Simulation summary

When ordered Sc₀.₅In₀.₅N [R3̄m, #166] ((112̄0) in-plane biaxial strain of +1%) is calculated with HSE06+SOC, the calculated min. direct gap is 3.596 eV.
We ran PET-OMAD-S (machine-learned potential) on GaIn₄BP₆ [Cm, #8] and found that its ΘD (elastic) is 337.1 K.
We ran DFT (PBE) on ordered Hf₀.₄Ti₀.₆O₂ [R3̄m, #166] and found that its density is 7.295 g/cm3, its mean nearest-neighbor separation is 2.081 angstrom, its unit cell dimension a is 3.519 angstrom, its lattice constant c is 42.06 angstrom and its average nearest-neighbor distance at the 8-coordinate Ti site is 2.108 angstrom.
We ran PBE+U on W₂InAgO₈ [P2, #3] (remark: doubtful) and found that its conduction-band effective mass is 2.18 m₀.
In experiments on ZnO (P63mc), the band gap is 3.35 eV (300 K). When B4 ZnO is calculated with GW (G0W0 from PBE), the calculated min. direct gap is 2.023 eV.
We ran DFT-LDA on bct Sn [I4/mmm, #139] (+2.4% (110) biaxial strain, out-of-plane dimension fixed) (remark: doubtful) and found that its strain-induced change in total energy is 10.99 meV/atom.
We ran PET-MAD-S 1.6 (machine-learned potential) on AlGa₃In₂Sb₆ [P3m1, #156] and found that its C44 is 20.36 GPa.
When ordered CuS₀.₅Se₀.₅ [P3m1, #156] is calculated with DFT-LDA, the electronic density of states near the Fermi level (within about 0.4 eV) is 0.303 states/eV per atom.
When LiKSe [P4/nmm, #129] (-0.8% strain applied along the [100] axis) is calculated with r2SCAN+D3(BJ) (remark: without LO-TO splitting), the highest phonon wavenumber at q = 0 (without LO–TO splitting) is 384 cm-1.
We ran PBE+D3(BJ) on AgKSiF₆ [F4̄3m, #216] and found that its lowest q = 0 optical phonon frequency ν_opt (minus sign if imaginary) is -57.16 cm-1.
We ran GFN1-xTB (tight binding) on Ti₂CN [Pmmn, #59] and found that its average volume per atom is 9.5 Å³ per atom.
We ran DFT (PBE) on BiSr₂AsO₆ [I4/m, #87] and found that its unit cell dimension a is 5.793 angstrom, its lattice constant c is 8.396 angstrom, its density is 6.543 g/cm3, its mean nearest-neighbor separation is 2.075 angstrom, its smallest first-neighbour distance of oxygen is 1.884 angstrom and its d_max from O to its first coordination shell is 1.896 angstrom.
We ran DFT (PBEsol) on In₃P₂As [Cm, #8] ((001) in-plane biaxial strain of -1%) and found that its d_max from P to its first coordination shell is 2.568 angstrom and its relative change in the (001) interplanar spacing is 0.710 %.
When unstrained WSe2 (P63/mmc) is measured, the highest zone-centre phonon is 310 cm⁻¹ (resonant Raman scattering). When 2H-WSe₂ ((0001) in-plane biaxial strain of -1.2%) is calculated with PBE+D3(BJ) (remark: without LO-TO splitting), the highest phonon wavenumber at q = 0 (without LO–TO splitting) is 309 cm-1.
When Ti₃SiO₈ [C2/m, #12] ((001) in-plane biaxial strain of -2%) is calculated with HSEsol, the calculated bandgap is 3.03 eV.
When NiPtCoFe [Pmmm, #47] (+2% (001) biaxial strain, out-of-plane dimension fixed) is calculated with EAM (force field), the strain-induced change in total energy is 10.63 meV/atom and the mean in-plane stress (negative in compression) is 6.935 GPa.